Simulation summary

HSE03 predicts that a (001) slab of potassium tetrachloroaurate(III) [P2_1/c] (12.0 Å film) has a calculated E_g of 2.6 eV.
DFT-PBEsol gives CuHg2BS4 [I-4] a calculated E_g of 0.3 eV.
rev-vdW-DF2 gives aluminium chloride [R-3] a calculated E_g of 5.5 eV.
WC predicts that the (010) surface of Sc5Bi [Cmmm] (20.9 Å film) has a calculated E_g of 0.0 eV.
DFT-HSE06 predicts that the (010) surface of RbNa2AuO2 [Pnnm] (10.1 Å film) has a calculated E_g of 2.4 eV.
HSE03+SOC predicts that a (110) slab of InAgLaMg [F-43m] (5.1 Å film) has a calculated E_g of 0.0 eV.
sX-LDA predicts that a (110) slab of InRhZrMg [F-43m] (9.3 Å film) has a calculated E_g of 0.0 eV.
PBEsol+DMFT gives niobium sesquioxide [C2/c] a calculated E_g of 0.0 eV.
optPBE-vdW predicts that a film with its surfaces parallel to the (11-20) planes of Al3GaP3As (about 10 Å thick (on the ordered crystal's own axes), with Sb for the outermost As) has a calculated E_g of 1.6 eV.
r2SCAN+D3(BJ) predicts that AgTeO3 [C2/m] has a calculated E_g of 0.0 eV.
r2SCAN+D3(BJ) gives the (110) surface of VHfTaC3 [I4mm] (6.6 Å film) a calculated E_g of 0.0 eV.
DFT-HSE06 gives the (11-20) surface of RuAgCu2 [P3m1] (8.0 Å film) a calculated E_g of 0.0 eV.
optB88-vdW predicts that CuPd3Pt2 [P4/mmm] has a calculated E_g of 0.0 eV.
DFT-HSE06 gives the (100) surface of Ag7Cu2 [C2/m] (8.6 Å film) a calculated E_g of 0.0 eV.
HSE12s gives a (010) slab of InBiSe3 [Pnma] (8.2 Å film) (remark: doubtful: the step to a band edge, which was taken from another method's bands, may not hold here) a calculated E_g of 2.2 eV. As measured, InBiSe3 (alloy, R-3m) has a band gap of 0.85 eV (film, optical).
DFT-HSE06 gives a (11-20) slab of TiZr2N [P6_3/mmc] (4.8 Å film) a calculated E_g of 0.0 eV.